Task: estimate the DFT-LDA result for a 2D sheet of SnSb$_{2}$Te$_{4}$.
Answer: E$_{vac}$ − E$_{CBM}$ 4.54 eV

Q: What does PBE+D3(BJ) give for MoWSSe3 (P3m1) (2 + 2 superlattice)?
A: The harmonic average of the effective mass of holes over crystal directions is 0.889 m₀.

Q: What does DFT (PBEsol) give for ordered MnSb$_{0.5}$As$_{0.5}$ (P$\bar{6}$m2) (periodic 1/1 multilayer)?
A: The net magnetization is 1.36 μB per atom.

Q: What does DFT (PBE) give for RbLaHf$_{2}$O$_{6}$ (Amm2)?
A: The enthalpy of formation is -3.29 eV per atom.

Task: estimate the PBE+D3(BJ) result for VMoSSeTe$_{2}$ (P3m1) (periodic 2/2 multilayer).
Answer: average DOS within approximately ±0.4 eV of the Fermi level 0.346 states/eV per atom, spin polarisation near the Fermi level -23.52 % and largest atomic spin magnetic moment 0.697 μ_B

Q: What does DFT (PBE) give for InGaO$_{3}$ (R3c)?
A: The crystal density is 6.705 g cm⁻³, the average nearest-neighbor distance ⟨d$_{NN}$⟩ is 2.001 Å, the cell length a is 5.330 Å, the unit-cell parameter c is 14.04 Å and the avg. distance from Ga to its 6 NNs is 2.057 Å.

Task: estimate the DFT-LDA result for In$_{4}$Ga$_{2}$Sb$_{3}$As$_{3}$ (Pmn2$_{1}$) (periodic 2/2 multilayer).
Answer: enthalpy of formation -0.14 eV per atom

Measurements on PdSi (Pnma) find a volume of 14.51 Å³/atom (diffraction).
Task: estimate the MACE-MPA-0 (machine-learned potential) result for MnP-type PdSi (Pnma).
Answer: volume 14.7 A^3/atom

Q: What does SCAN give for FePtB2 (Pmc21) (remark: doubtful)?
A: The average DOS within approximately ±0.4 eV of the Fermi level is 0.333 states/eV per atom.

Task: estimate the rev-vdW-DF2 result for a 2D sheet of CoI$_{2}$.
Answer: cell length a 3.828 Å, average nearest-neighbor distance ⟨d$_{NN}$⟩ 2.648 Å and geometric thickness (center to center of the outermost atoms) 2.917 Å

Q: What does HSE06 hybrid DFT give for a 2D sheet of BN (bilayer, one layer rotated by 180°, N directly above B) (remark: doubtful: the step to a band edge, which was taken from another method's bands, may not hold here)?
A: The ionisation energy is 6.62 eV.

Q: What does r²SCAN+D3(BJ)-ATM give for a 2D sheet of Y$_{2}$Te$_{2}$Se (bilayer, parallel stacking, Te over Te)?
A: The ionisation energy is 6.15 eV.